DFT results

crystal & symmetry & case & theory & remark & result & experiment \\
\hline
NbScO$_4$ & Cmmm & +2.4% [100]/[001] shear strain & DFT (PBEsol) & - & calculated lowest direct band-gap energy E$_{dir}$ 2.232 eV & NbScO4 (P2/c): optical gap 4.8 eV (from a fit with excitons, not a Tauc plot, at room temperature, by diffuse reflectance, on a powder) \\
Ru$_4$C$_3$Si & R3 & - & PET-OMat-S (machine-learned potential) & - & atomic volume 11.9 A^3/atom & - \\
layered MnLi$_2$O$_3$ & C2/m & uniaxially strained by +1.6% along [010], zero transverse strain & DFT-LDA & - & largest atomic spin magnetic moment 2.527 μ_B; elastic strain energy 1.509 meV/atom; σ (uniaxial, tension positive) 4.546 GPa & unstrained MnLi2O3 (C2/m): ordered moment 2.345 μB (for Mn, 6 K, neutron powder diffraction) \\
Zr$_2$LaNaO$_6$ & P4/mmm & - & TPSS & - & effective mass of electrons 0.59 m_0 & - \\
ZnLa$_2$O$_4$ & Cmce & - & SevenNet-l3i5 (machine-learned potential) & - & atomic volume 14.4 A^3/atom & - \\
MnInO$_3$ & Pnma & - & DFT (PBE) & - & DOS near E$_F$ (about ±0.4 eV) 0.201 states/eV per atom; spin polarisation of the electronic states near the Fermi level 61.39 %; largest atomic spin magnetic moment 3.657 μ_B & MnInO3 (P63cm): ordered moment 3.25 μB (for Mn, at 1.5 K, by neutron diffraction, on a powder) \\
Al$_4$Ag & I4/mmm & in the CuAl$_4$ lattice & DFT-LDA & - & DOS near E$_F$ (about ±0.2 eV) 0.308 states/eV per atom & - \\
Ni$_8$Zn$_3$CdO$_{16}$ & P$\bar{4}$m2 & - & PBE+U & - & atomic volume 10.6 A^3/atom & - \\
ordered W$_{0.5}$Mo$_{0.5}$Se$_2$ & - & ultrathin sheet, +2.4% uniaxial strain along the shortest lattice vector, other dimensions fixed & DFT (PBEsol) & - & electron affinity (EA) 3.84 eV & - \\
Pd2FeNiO4 & C2/m & - & PET-OMat-S (machine-learned potential) & without LO-TO splitting & top zone-centre optical mode 641 cm⁻¹ & - \\
PdPtGe & I$\bar{4}$m2 & in the PtNiGe lattice & DFT-LDA & - & calculated energy gap 0.00 eV & - \\
PdCoNi & P3m1 & - & SevenNet-0 (machine-learned potential) & - & E$_{form}$ 0.10 eV atom⁻¹ & - \\
MoTiHf$_2$O$_8$ & P2/m & - & DFT (PBE) & - & atomic volume 11.9 A^3/atom & - \\
Co$_4$InAuSe$_8$ & F$\bar{4}$3m & - & DFT (PBEsol) & - & calculated density 7.357 g/cm^3; ⟨d$_{NN}$⟩ 2.391 angstrom; a-axis lattice constant 10.21 angstrom; mean distance between the cobalt site and the 6 closest atoms 2.372 angstrom & - \\
PbGeO$_2$ & P4/nmm & in the SnGeO$_2$ lattice & rev-vdW-DF2 & - & calculated lowest direct band-gap energy E$_{dir}$ 1.385 eV & - \\
MgZnO2 & R3m & -2.25% biaxial strain in the (10-10) plane & r2SCAN meta-GGA & - & effective mass of electrons 0.28 m_0 & - \\